When Li₂TlMnBr₆ (space group P1̄) is calculated with DFT (r2SCAN), the mean atomic volume is 30.0 Å3/atom.
When KCuSiC (space group P4mm) is calculated with DFT (PBEsol), the mean atomic volume is 27.4 Å3/atom.
We ran MACE-MPA-0 (machine-learned potential) on BeCd₃Te₄ (space group I4̄2m) and found that its mean atomic volume is 32.7 Å3/atom.
When Zr₄C₃ (space group Cmmm) is calculated with DFT (r2SCAN), the mean atomic volume is 14.9 Å3/atom.
When Fe₂Ni₃ (space group C2/m) is calculated with MEAM (force field), the mean atomic volume is 11.4 Å3/atom.
We ran r2SCAN+rVV10 on ZrCoGa2 (space group Cmcm) and found that its mean atomic volume is 15.0 Å3/atom.
We ran DFT (r2SCAN) on MgCdIr2Rh2Al2 (space group P-4m2) and found that its mean atomic volume is 14.4 Å3/atom.
When Sr₂RuCoSi₂ (space group P4̄m2) is calculated with r2SCAN-L, the mean atomic volume is 24.1 Å3/atom.
We ran DFT (r2SCAN) on chalcopyrite magnesium silicon nitride and found that its mean atomic volume is 10.5 Å3/atom.
We ran r2SCAN+SOC on Sr₂Zn₂In₅Ga (space group Amm2) and found that its mean atomic volume is 24.9 Å3/atom.
We ran PET-OMAD-S (machine-learned potential) on infinite-layer CaCuO₂ and found that its mean atomic volume is 11.5 Å3/atom.
When Ni3In (space group Pm-3m) is calculated with SevenNet-0 (machine-learned potential), the mean atomic volume is 13.0 Å3/atom.
When Y₈Ni₄Al₃Ga (space group I4/mmm) is calculated with DFT (PBEsol), the mean atomic volume is 20.6 Å3/atom.
When LaRh₄Ge₂ (space group P4₂/mnm) is calculated with PET-OMAD-S (machine-learned potential), the mean atomic volume is 16.5 Å3/atom.
When DyNiSi₂ (space group Cmcm) is calculated with DFT (PBEsol) (remark: not the ground state), the mean atomic volume is 15.8 Å3/atom.
When Al2Ga3NP4 (space group C2) is calculated with GFN1-xTB (tight binding), the mean atomic volume is 19.9 Å3/atom.
We ran r2SCAN+rVV10 on CuMoO₄ (cupric molybdate) (space group Cmcm) and found that its mean atomic volume is 12.5 Å3/atom. Experiment gives CuMoO4 (P-1) a volume of 11.13 Å³/atom (diffraction).
We ran WC on ZnAlSbTe (space group Cm) and found that its mean atomic volume is 29.4 Å3/atom.
When La₈PtAu₂ (space group C2/m) is calculated with DFT (r2SCAN), the mean atomic volume is 30.9 Å3/atom.
When Fe2IrRh6 (space group C2/m) is calculated with CHGNet 0.3.0 (machine-learned potential), the mean atomic volume is 13.9 Å3/atom.
When GaAlSbAs (space group Cm) is calculated with PET-OMAD-S (machine-learned potential), the mean atomic volume is 25.6 Å3/atom.
When V₂CSn MAX phase (space group P6₃/mmc) is calculated with DFT (r2SCAN), the mean atomic volume is 13.5 Å3/atom.
When ScInSe₂ (space group R3m) is calculated with DFT (r2SCAN), the mean atomic volume is 25.6 Å3/atom.
We ran r2SCAN+rVV10 on Mg₂Sc₂RhAg₃ (space group I4/mmm) and found that its mean atomic volume is 17.8 Å3/atom.
When CsRb2Au3Sb2 (space group R-3m) is calculated with DFT (PBEsol), the mean atomic volume is 32.8 Å3/atom.
When BaTeI (space group Immm) is calculated with DFT (PBEsol), the mean atomic volume is 41.8 Å3/atom.
When Cu3Sc3SiSe8 (space group P-4) is calculated with DFT (r2SCAN), the mean atomic volume is 24.7 Å3/atom.
We ran DFT (PBEsol) on Ta₃MnRu₂ (space group P4/mmm) and found that its mean atomic volume is 15.0 Å3/atom.
We ran DFT (r2SCAN) on YCuO3 (space group Pbcm) and found that its mean atomic volume is 12.1 Å3/atom.
When La₃YAg₄O₄ (space group I4mm) is calculated with DFT (PBEsol), the mean atomic volume is 19.8 Å3/atom.
We ran DFT (r2SCAN) on ZrIrAl₂ (space group Cmcm) and found that its mean atomic volume is 17.0 Å3/atom.
When EuIr₂Si₂ (space group I4/mmm) is calculated with DFT (PBEsol), the mean atomic volume is 16.7 Å3/atom. Measurements on EuIr2Si2 (I4/mmm) find a volume of 16.78 Å³/atom (diffraction).